Compound, Space group, Case, Theory, Remark, Result, measured
La₄AuTe₃, Cmmm, -, r2SCAN, -, formation energy per atom -1.59 eV per atom, -
CuV(PO₄)₂, P1̄, -, r²SCAN+U+rVV10, -, ρ 3.91 g/cm^3; decomposition energy (negative if stable) 8 meV per atom, -
Ca2Rh4PtB4, Fmmm, -, r2SCAN, -, formation energy per atom -0.73 eV per atom, -
Pt₃O₄, Pm3̄n, -, r2SCAN, -, theoretical bandgap 0.00 eV, -
CsHf₂Sb₃O₁₂, R3̄c, -, r2SCAN, -, E_ST(h⁺) 1.29 eV; hole polaron level above the VBM 3.07 eV, -
cubic BaSnO3, Pm-3m, -, DD-RSH-CAM with spin-orbit coupling, -, theoretical bandgap 3.70 eV, "band gap 2.95 eV (cubic perovskite, single crystal, optical transmission)"
Ca₃Al₂O₆, P1, -, HSE06, -, theoretical bandgap 5.73 eV, -
Rb₃(SH)S, P2₁/c, (130)-oriented surface, r²SCAN+rVV10, -, surface energy σ 0.27 J/m2, -
LaFeSi, P4/nmm, -, r2SCAN, -, ρ 5.97 g/cm^3; decomposition energy (negative if stable) 62 meV per atom; atomisation energy per atom 4.90 eV per atom; total DOS at the Fermi energy 0.74 per eV per atom, -
β-MoB, Cmcm, (150) surface, r2SCAN, -, work function Φ 4.64 eV, -
Nd₃BiO₆, Ia3̄, -, HSE06, 4f levels left out, theoretical E_g (direct) 3.52 eV; theoretical E_g (with SOC) 3.29 eV, -
Y₄Ti₃SnO₁₄, R3̄m, -, r2SCAN, -, ρ 5.31 g/cm^3; decomposition energy (negative if stable) 10 meV per atom; atomisation energy per atom 6.79 eV per atom, -